{"compound": "Ba1 In2 P2", "space_group": "P6₃/mmc, #194", "method": "RPBE", "V/N [Å3/atom]": 30, "observed": "Ba1 In2 P2 (P21/m): volume 26.92 Å³/atom (90 K, diffraction)"}
{"compound": "Cd3 Mg1 S2 Se2", "space_group": "P3m1, #156", "method": "DFT-PBEsol", "hole effective mass (harmonic mean over directions) [m_e]": 0.327}
{"compound": "Li7 Mn4 O12 Rh1", "space_group": "C2, #5", "method": "MACE-MPA-0 (machine-learned potential)", "bulk elastic modulus [GPa]": 120}
{"compound": "Mg1 Mn1 Te2", "space_group": "P-3m1, #164", "method": "PET-OMat-S (machine-learned potential)", "remark": "not the ground state", "G_VRH [GPa]": 20.22, "polycrystalline Young's modulus (Hill) [GPa]": 53.07, "ν_VRH": 0.312, "isotropic aggregate VP [km/s]": 3.710, "speed of sound (shear waves, polycrystal) [km/s]": 1.938, "Debye temperature derived from elastic moduli [K]": 218.5}
{"compound": "wurtzite ZnSe", "space_group": "P63mc", "system": "+1% biaxial strain in the (0001) plane", "method": "DFT-PBE", "remark": "without LO-TO splitting", "highest-frequency Γ mode without LO–TO splitting [cm-1]": 202, "observed": "unstrained ZnSe (zinc blende, F-43m): highest zone-centre phonon 205 cm⁻¹ (powder, 300 K, Raman scattering)"}
{"compound": "Co1 Ni1 Si4", "space_group": "R-3m, #166", "method": "DFT-PBEsol", "length of lattice vector a [Å]": 3.769, "unit-cell parameter c [Å]": 18.51, "calculated density [g/cm³]": 5.032, "average nearest-neighbor distance ⟨dNN⟩ [Å]": 2.291, "min. Ni–1NN distance [Å]": 2.321, "maximum distance from Ni to its first-shell neighbors [Å]": 2.347}
{"compound": "GaBP2", "space_group": "P-4m2", "method": "DFT-PBEsol", "bulk elastic modulus [GPa]": 117}
{"compound": "cubic InP", "space_group": "F-43m, #216", "system": "+1.5% (001) biaxial strain", "method": "DFT-PBEsol", "lowest ω_opt(Γ) (< 0 if imaginary) [cm-1]": 290.9}